DFT results

## PtCuZn2 (I4/mmm), (112) slab, sites: 1
RPA, on RPBE's structures results
RPA adsorption energy of H: -0.19 eV

## Zr3NbMoMnGe3 (Imm2), (010) slab
DFT (r2SCAN) results
electron work function: 3.17 eV

## MgPdS (F-43m)
DFT (r2SCAN) results
atomic volume: 17.9 A^3/atom

## Ba5Mg19Ge12 (P-62m)
DFT (r2SCAN) results
shear modulus μ: 34 GPa
Young's modulus of elasticity: 84 GPa

## MoTe (P63/m), elements: metals
DFT (r2SCAN) results
ΔE for the lowest-energy site swap of two unlike atoms: 5.31 eV

## Sc2MoGaC2 (P6_3/mmc)
DFT (r2SCAN) results
shear modulus μ: 99 GPa
Young's modulus of elasticity: 242 GPa

## Rh2AlSn (P4/mmm)
DFT (r2SCAN) results
shear modulus μ: 49.8 GPa
Young's modulus of elasticity: 137 GPa

## SrNi2Al3 (Cmcm), (310) surface, no spin
DFT (r2SCAN) results
surface energy σ: 1.33 J/m2

## OsInGa2 (P4_2/mnm), (111) slab
r2SCAN+rVV10 results
electron work function: 4.22 eV

## Cs9Pd5C5 (R-3), (01-12) slab
DFT (r2SCAN) results
remark: perhaps lowered by a distortion
surface energy σ: 0.33 J/m2

## Ag2GaAl2C (P-3m1)
DFT (r2SCAN) results
maximum zone-center phonon frequency without the nonanalytic correction: 626 cm⁻¹

## CaCoO(AsO4) (C2/c)
DFT (r2SCAN) results
total magnetic moment per atom: 0.00 μB per atom

## Na2Si25C24H15I (P1)
hybrid DFT (HSE06) results
bandgap calculated with spin–orbit coupling (SOC): 3.71 eV

## ordered Hf0.5Ti2.5C2 (C2/m)
DFT (r2SCAN) results
volumetric mass density: 6.10 g/cm3
formation energy with respect to competing phases: 94 meV/atom
cohesion energy: 6.84 eV per atom
density of states at the Fermi energy: 0.57 per eV per atom

## MgAl2SiP4 (I-42m)
G0W0 with the Wannier-Mott model (from r2SCAN) results
remark: with the binding by the Wannier-Mott model
calculated E_g^opt (G0W0+BSE): 2.47 eV
lowest direct excitonic transition energy from G₀W₀ and the Bethe–Salpeter equation: 2.47 eV

## SrSiO3 (P-1)
PBEsol ΔSCF, scaled to measurement results
estimated energy of the first Ce³⁺ 4f–5d absorption band: 3.72 eV

## orthorhombic BeSiN2
DFT (r2SCAN) results
atomic volume: 8.3 A^3/atom
measured: volume 8.36 Å³/atom (diffraction)

## Bi3SbS6 (P2_1/m)
r2SCAN+rVV10 results
hydrogenic donor binding energy: 1.8 meV
hydrogenic donor radius: 75.1 Å
static dielectric constant for point-charge screening: 57.2

## SrHf2N3 (P-3m1), face: (0 1 2)
DFT (r2SCAN) results
γ_(012) for the most stable termination: 1.18 J/m2
work function of the most stable (012) termination: 1.84 eV

## InZr2AsTe2 (P-3m1), (0001) surface
r2SCAN+rVV10 results
electron work function: 3.57 eV

## Nb6BiTe (Pm-3)
revTPSS results
volumetric mass density: 10.10 g/cm3
density of states at the Fermi energy: 0.45 per eV per atom

## Pd3Ag (Pm-3m)
DFT (r2SCAN) results
shear modulus μ: 49 GPa
Young's modulus of elasticity: 133 GPa

## CeZr6Sn16TcO48 (C2/m), (111) slab
DFT (r2SCAN) results
surface energy σ: 1.18 J/m2

## MgScO(BO3) (Pnma)
hybrid DFT (HSE06) results
calculated bandgap energy: 5.79 eV